ZrS2Br2, neutral Zr vacancy in a sheet, 30-atom cell; HSE06; calculated widest band gap in the vicinity of the Fermi level: 2.284 eV; calculated energy gap between occupied and unoccupied states: 0.258 eV
potassium tantalate [Pm-3m, #221]; mBEEF; calculated widest band gap in the vicinity of the Fermi level: 2.513 eV; calculated energy gap between occupied and unoccupied states: 2.513 eV; vs experiment: band gap = 3.6 eV (powder, diffuse reflectance absorption spectroscopy)
In2Al2P3As [P3m1, #156], neutral Al-site vacancy (V_Al) (next to 1 As and 3 P), 32-atom cell; DD-r²SCANH (remark: doubtful: the moment doesn't fit the electron count, so bands are partly filled on this k-mesh); calculated widest band gap in the vicinity of the Fermi level: 0.768 eV; calculated energy gap between occupied and unoccupied states: 0.000 eV; total magnetic moment per cell: 2 μB; max. atomic spin moment ms: 0.280 μB
bismuth sulfobromide [P21/m, #11], neutral Bi-site vacancy (V_Bi), 24-atom cell; HSE06+D3(BJ) (remark: doubtful); calculated widest band gap in the vicinity of the Fermi level: 0.887 eV; vs experiment: undoped BiSBr (SbSI type, Pnma): band gap = 1.88 eV